compound & symmetry & case & observed & method & remark & result \\
\hline
TiS & Cmcm & - & TiS (P63/mmc): formation enthalpy = -282.1 kJ/mol, or -1.462 eV/atom (298.15 K) & RPA@r²SCAN & - & formation energy -1.62 eV per atom \\
KPF$_6$ & Fm$\bar{3}$m & - & - & PBEsol & - & min. optical phonon freq. at Γ (imag. as negative) -30.22 cm⁻¹; mean electronic dielectric constant ε$_∞$ 1.615; n$_{avg}$ (long-wavelength limit, mean over directions) 1.271; refractive index difference n$_e$ − n$_o$ 0.000 \\
GaB$_2$N$_2$P & I$\bar{4}$m2 & at 6 GPa & - & HSE06 & - & calculated smallest direct gap 1.948 eV \\
Mg$_3$Be$_3$Se$_4$Te$_2$ & P3m1 & - & - & PET-MAD-S 1.6 (machine-learned potential) & without LO-TO splitting & highest optical phonon frequency at Γ 535 cm⁻¹ \\
Zn$_3$In$_2$O$_6$ & R3m & - & - & r²SCAN0 & - & volume per atom 12.5 Å^3/atom \\
Nb2S & P4/nmm & - & - & HSEsol & - & calculated VBM–CBM gap 0.00 eV \\
MgSc$_2$GeO$_6$ & P$\bar{3}$m1 & -1.6% biaxial strain in the (0001) plane & - & r2SCAN & - & strain energy 4.202 meV atom⁻¹; average in-plane normal stress (+ tensile, − compressive) -3.629 GPa \\
Ba3Bi2 & R-3 & - & - & r2SCAN & - & min. optical phonon freq. at Γ (imag. as negative) 40.04 cm⁻¹; Tr(κ$_L$)/3 at 300 K 0.601 W m-1 K-1; κ$_L$ (⊥ c, 300 K) 0.620 W m-1 K-1; lattice thermal conductivity in the c direction at 300 K 0.565 W m-1 K-1; isotopically pure lattice thermal conductivity κ$_{pure}$ at 300 K, averaged over x, y and z 0.602 W m-1 K-1 \\
WNbSiGe & Pmm2 & - & - & PET-OMAD-S (machine-learned potential) & without LO-TO splitting & highest optical phonon frequency at Γ 409 cm⁻¹ \\
ZnSe & R3m & - & ZnSe (F-43m): refractive index = 2.4 (mean value); ZnSe (phase not stated): electronic permittivity = 5.9 (optical dielectric constant) & PBEsol & doubtful & mean electronic dielectric constant ε$_∞$ 7.342; n$_{avg}$ (long-wavelength limit, mean over directions) 2.710 \\
Y$_2$LuAlO$_6$ & R$\bar{3}$ & - & - & DD-r²SCANH & - & calculated VBM–CBM gap 7.01 eV \\
NbMo2 & Cmcm & at 2 GPa & - & HISS+SOC & - & calculated VBM–CBM gap 0.00 eV \\
SrAl$_2$Ga$_2$S$_7$ & P$\bar{1}$ & - & - & PBEsol & doubtful & hole effective mass (harmonic mean over directions) 1.011 mₑ \\
Li$_2$SrSnTeSe$_3$ & Cm & - & - & LDA & - & volume per atom 25.2 Å^3/atom \\
Ag$_2$Ga$_2$TeS$_3$ & C2 & - & - & HSE06 & - & AgGaS$_2$–AgGaTe$_2$ mixing energy (I$\bar{4}$2d endmembers as reference) 26.03 meV atom⁻¹ \\
AuMn$_{3}$N & P$\bar{4}$m2 & - & - & PBEsol+DMFT & - & largest local d moment surviving at long times in the paramagnet 3.153 μB; maximum instantaneous local moment of a d shell 3.405 μB \\
Y$_3$TaSe$_7$ & Cmcm & - & - & HSE06 & doubtful & hole effective mass (harmonic mean over directions) 0.641 mₑ \\
tetragonal LaVO$_4$ & - & - & - & SCAN & doubtful: it includes the strain energy of another functional's geometry & formation energy -3.34 eV per atom \\
Zn$_4$Se$_3$Te & Pmm2 & +5.4% shear strain between [100] and [001] & - & rVV10 & - & min. optical phonon freq. at Γ (imag. as negative) 43.85 cm⁻¹ \\
ZrTi$_2$SSe$_5$ & P3m1 & - & - & HSE06 & doubtful: it includes the strain energy of another functional's geometry & formation energy -1.39 eV per atom \\
ScAuO2 & R-3m & - & - & SevenNet-0 (machine-learned potential) & - & bulk elastic modulus 136 GPa \\
NaCaCO$_3$F & P$\bar{6}$m2 & - & - & r²SCANh & - & calculated VBM–CBM gap 5.38 eV \\
Al$_2$PSb & R3m & +1.5% uniaxial strain along [0001] & - & PBEsol & - & strain energy 1.986 meV atom⁻¹; uniaxial stress (tension positive) 1.732 GPa \\
KRbAu$_2$ & P4/mmm & - & - & OFR2 & - & formation energy -0.21 eV per atom \\
Ag$_2$AsS$_3$ & Imm2 & -4.5% biaxial strain in the (100) plane & - & HSE06 & doubtful: it relaxed to a cell whose proportions differ from the given one's by over 8% & min. optical phonon freq. at Γ (imag. as negative) 39.84 cm⁻¹ \\
TaAu5 & C2/m & at 3 GPa & - & HISS+SOC & - & electronic density of states near the Fermi level (within about 0.2 eV) 0.300 states/eV per atom \\
CuAlI$_4$ & I$\bar{4}$ & - & - & TPSSh & - & calculated VBM–CBM gap 3.59 eV \\
TaPd$_2$Al & P4/mmm & - & - & optB88-vdW & - & electronic density of states near the Fermi level (within about 0.4 eV) 0.612 states/eV per atom \\
Ca4Ni & Pm-3m & - & - & HSE06 & without LO-TO splitting & highest optical phonon frequency at Γ 193 cm⁻¹ \\
YAl & Pm-3m & - & - & vdW-DF-C09 & - & electronic density of states near the Fermi level (within about 0.2 eV) 0.341 states/eV per atom; average Fermi velocity 5.487 10⁵ m/s \\
W$_2$B & I4/mcm & +4.5% uniaxial strain along [100] & unstrained W2B (I4/mcm): volume = 12.26 Å³/atom (diffraction) & r²SCAN+SOC & - & volume per atom 12.5 Å^3/atom \\
Ga$_2$PAs & Cm & - & - & PET-MAD-S 1.6 (machine-learned potential) & - & formation energy -0.46 eV per atom \\